Simulation summary

Calculations on TiMo7 (space group P2/m) (+5.4% shear strain between [100] and [010]) with PBE+D2 yield a DOS near E<sub>F</sub> (about ±0.2 eV) of 0.566 states/eV per atom.

With r2SCAN, we obtain for SnMoS<sub>3</sub>Se (space group P3m1) (remark: doubtful) a DOS near E<sub>F</sub> (about ±0.2 eV) of 0.165 states/eV per atom.

Calculations on Zr2V3N5 (space group R-3m) with PBEsol (remark: doubtful) yield a DOS near E<sub>F</sub> (about ±0.2 eV) of 0.705 states/eV per atom.

Calculations on MoTaN<sub>2</sub> (space group P3m1) (uniaxial strain ∥ [0001]: -1%) with PBEsol yield a DOS near E<sub>F</sub> (about ±0.2 eV) of 0.315 states/eV per atom, a strain energy of 2.193 meV atom⁻¹ and a uniaxial stress (+ tensile, − compressive) of -6.652 GPa.

With LAK, we obtain for Al<sub>6</sub>CuCo (space group P-6m2) (2.5 GPa) a DOS near E<sub>F</sub> (about ±0.2 eV) of 0.339 states/eV per atom.

Calculations on Nb<sub>2</sub>Zr<sub>3</sub>C<sub>5</sub> (space group I4/mmm) with revPBE yield a DOS near E<sub>F</sub> (about ±0.2 eV) of 0.300 states/eV per atom.

Calculations on ordered In<sub>0.75</sub>Ga<sub>0.25</sub> (space group Cmmm) with SCAN yield a DOS near E<sub>F</sub> (about ±0.2 eV) of 0.378 states/eV per atom.

With r2SCAN, we obtain for MoPt2-type Ni<sub>2</sub>V ((100) plane strained biaxially by -1%) (remark: doubtful: the average over energy may be far from the value at the Fermi level itself, and can even change the other way) a DOS near E<sub>F</sub> (about ±0.2 eV) of 0.847 states/eV per atom.

Calculations on Al<sub>5</sub>CuCrW (space group P4/mmm) with PBEsol (remark: doubtful) yield a DOS near E<sub>F</sub> (about ±0.2 eV) of 0.167 states/eV per atom.

Calculations on NiPdPt<sub>2</sub>Si<sub>4</sub> (space group Pm) (8 GPa) with LDA yield a DOS near E<sub>F</sub> (about ±0.2 eV) of 0.264 states/eV per atom.

Calculations on Si<sub>3</sub>C (space group P-4m2) (+3.6% biaxial (001) strain at constant perpendicular cell length) with r2SCAN yield a DOS near E<sub>F</sub> (about ±0.2 eV) of 0.051 states/eV per atom, a strain energy of 33.42 meV atom⁻¹ and a half-trace of the in-plane stress tensor (compression negative) of 9.523 GPa.

Calculations on Al<sub>3</sub>CuNi<sub>4</sub> (space group P4/mmm) with PBEsol yield a DOS near E<sub>F</sub> (about ±0.2 eV) of 0.504 states/eV per atom.

Calculations on AlBNP (space group Cm) with rev-vdW-DF2 yield a DOS near E<sub>F</sub> (about ±0.2 eV) of 0.098 states/eV per atom.

With LDA, we obtain for NbTi (space group R-3m) a DOS near E<sub>F</sub> (about ±0.2 eV) of 1.647 states/eV per atom and a Fermi velocity averaged over the Fermi surface of 3.944 10⁵ m/s.

Calculations on PbMg<sub>2</sub>Ca (space group P4/mmm) (at the lattice parameters of SrMg<sub>2</sub>Pb) with WC yield a DOS near E<sub>F</sub> (about ±0.2 eV) of 0.502 states/eV per atom and a Fermi velocity averaged over the Fermi surface of 6.681 10⁵ m/s.

With LDA, we obtain for In<sub>3</sub>Pd (space group P6<sub>3</sub>/mmc) (remark: doubtful) a DOS near E<sub>F</sub> (about ±0.2 eV) of 0.462 states/eV per atom.

Calculations on a 2D sheet of Zr<sub>3</sub>SSe<sub>2</sub>Te<sub>3</sub> with PBEsol (remark: doubtful) yield a DOS near E<sub>F</sub> (about ±0.2 eV) of 0.250 states/eV per atom.

Calculations on Ti<sub>3</sub>WSi<sub>4</sub> (space group Pmm2) with PBE yield a DOS near E<sub>F</sub> (about ±0.2 eV) of 0.503 states/eV per atom.

Calculations on fcc platinum with PBEsol yield a DOS near E<sub>F</sub> (about ±0.2 eV) of 1.784 states/eV per atom, a Fermi velocity averaged over the Fermi surface of 4.312 10⁵ m/s, a G<sub>Hill</sub> of 67.10 GPa, an E<sub>Hill</sub> of 186.8 GPa, an elastic stiffness c11 of 358.6 GPa and an elastic stiffness c12 of 253.3 GPa. Experiment gives Pt (Fm-3m) a shear modulus of 60.8 GPa (293 K), a Young's modulus of 173 GPa (fcc, 293 K), a C11 of 346.7 GPa (single crystal, 300 K) and a C12 of 251 GPa (cubic, single crystal, 298 K).

With revPBE, we obtain for NbTa5IrPt (space group Pmm2, orthorhombic) (on the lattice of NbMo5IrPt) a DOS near E<sub>F</sub> (about ±0.2 eV) of 0.663 states/eV per atom.

With RPBE, we obtain for Li2AuAgZn2 (space group P-6m2) a DOS near E<sub>F</sub> (about ±0.2 eV) of 0.326 states/eV per atom.

With LAK, we obtain for HAuO<sub>2</sub> (space group Pmn2<sub>1</sub>) (remark: doubtful: the cell's symmetry or starting geometry may have kept it from a lower structure) a DOS near E<sub>F</sub> (about ±0.2 eV) of 0.362 states/eV per atom.

Calculations on AlCu<sub>2</sub>Ag<sub>2</sub> (space group Immm) ((100) plane strained biaxially by -1.2%) with PBE yield a DOS near E<sub>F</sub> (about ±0.2 eV) of 0.282 states/eV per atom, a strain energy of 1.948 meV atom⁻¹ and a half-trace of the in-plane stress tensor (compression negative) of -1.654 GPa.

With BLYP, we obtain for AuIr (space group Pm-3m) a DOS near E<sub>F</sub> (about ±0.2 eV) of 1.840 states/eV per atom and a maximum site-projected spin moment of 0.000 μB.

With PBEsol, we obtain for In<sub>5</sub>N<sub>2</sub>As<sub>3</sub> (space group R3m) (uniaxial strain ∥ [0001]: +1.6%) a DOS near E<sub>F</sub> (about ±0.2 eV) of 0.164 states/eV per atom, a strain energy of 2.017 meV atom⁻¹ and a uniaxial stress (+ tensile, − compressive) of 1.698 GPa.

Calculations on AlScP<sub>2</sub> (space group P4/mmm) with PBE yield a DOS near E<sub>F</sub> (about ±0.2 eV) of 0.175 states/eV per atom and a Fermi velocity averaged over the Fermi surface of 5.999 10⁵ m/s.

Calculations on Ni<sub>3</sub>Fe<sub>2</sub>Mn (space group P2/m) ((001) plane strained biaxially by +3%) with r2SCAN yield a DOS near E<sub>F</sub> (about ±0.2 eV) of 0.579 states/eV per atom, a spin polarization around the Fermi energy of -51.33 % and a maximum site-projected spin moment of 3.682 μB.

Calculations on NbZrSr<sub>2</sub>O<sub>6</sub> (space group P4/mmm) with PBE yield a DOS near E<sub>F</sub> (about ±0.2 eV) of 0.215 states/eV per atom, a G<sub>Hill</sub> of 81.62 GPa, an E<sub>Hill</sub> of 209.7 GPa, an elastic stiffness c11 of 322.2 GPa, an elastic stiffness c12 of 79.81 GPa and an elastic stiffness c13 of 84.41 GPa.

Calculations on Co (space group Fm-3m) with r2SCAN yield a DOS near E<sub>F</sub> (about ±0.2 eV) of 0.649 states/eV per atom, a Fermi velocity averaged over the Fermi surface of 5.397 10⁵ m/s, a spin polarization around the Fermi energy of -60.70 % and a maximum site-projected spin moment of 1.909 μB. Experimentally, Co (cubic close-packed (fcc), nanocrystalline, Fm-3m) has an ordered moment of 1.8 μB (film, 21.6 nm, for Co, 300 K, SQUID magnetometry).

With rSCAN, we obtain for MoNbCr<sub>2</sub>N<sub>4</sub> (space group P3m1) ((0001) plane strained biaxially by +1.5%) a DOS near E<sub>F</sub> (about ±0.2 eV) of 0.527 states/eV per atom, a strain energy of 8.528 meV atom⁻¹ and a half-trace of the in-plane stress tensor (compression negative) of 9.826 GPa.

Calculations on TaTi<sub>2</sub>NbSi<sub>4</sub> (space group Pmmm) (16 GPa) with SCAN yield a DOS near E<sub>F</sub> (about ±0.2 eV) of 0.450 states/eV per atom.

With r2SCAN, we obtain for Cu3Au-type InPt<sub>3</sub> a DOS near E<sub>F</sub> (about ±0.2 eV) of 0.739 states/eV per atom and a Fermi velocity averaged over the Fermi surface of 4.093 10⁵ m/s.